Simulation summary

silicon dioxide [#5], -3% axial strain along [010] at fixed cross-section
functional: PBE0
calculated band gap: 8.39 eV
lab value: unstrained SiO2 (phase not stated): band gap 9.0 eV (300 K)

Y2O3 [Pbcn], on the lattice of In2O3
functional: HSE06+D3(BJ)-ATM
calculated band gap: 6.17 eV
lab value: unstrained Y2O3 (cubic, Ia-3): band gap 5.6 eV

AlGa2N3 [P-3m1], on the lattice of AlSc2N3
functional: DFT (PBE)
calculated band gap: 0.61 eV
lab value: AlGa2N3 (alloy, P63mc): band gap 4.09 eV (film, photoluminescence peak)

zirconium niobium molybdenum nitride Zr3NbMo2N6 [#8]
functional: DFT (PBEsol)
calculated band gap: 0.00 eV

WPtPd intermetallic [#44], biaxial ε_∥ = -3.6%, (001) plane
functional: DFT (r2SCAN)
calculated band gap: 0.00 eV

Cr4C3N [#221], constrained to the Nb4C3N lattice
functional: DFT-LDA
calculated band gap: 0.00 eV

manganese copper fluoride Mn3CuF8 [#10]
functional: AM05
calculated band gap: 0.00 eV

sulphur [#152]
functional: hybrid DFT (HSE06)
calculated band gap: 2.31 eV
lab value: S (Fddd): band gap 2.65 eV (298 K)

BaSrTi2O6 [Amm2]
functional: PBE0
calculated band gap: 4.31 eV
lab value: Ba0.5Sr0.5TiO3 (alloy, Pm-3m): optical gap 3.2 eV (film, spin-coated at 8000 rpm on Si(100), annealed 850 C, reflectance Tauc plot)

Ta2Nb2CN3 [#139], biaxial ε_∥ = -1.5%, (001) plane
functional: DFT (PBEsol)
calculated band gap: 0.00 eV

spinel zinc indate
functional: HSEsol
calculated band gap: 2.62 eV

ordered WS1.5Se0.5 [#156], pressurized to 4.5 GPa
functional: DFT (PBEsol)
calculated band gap: 0.54 eV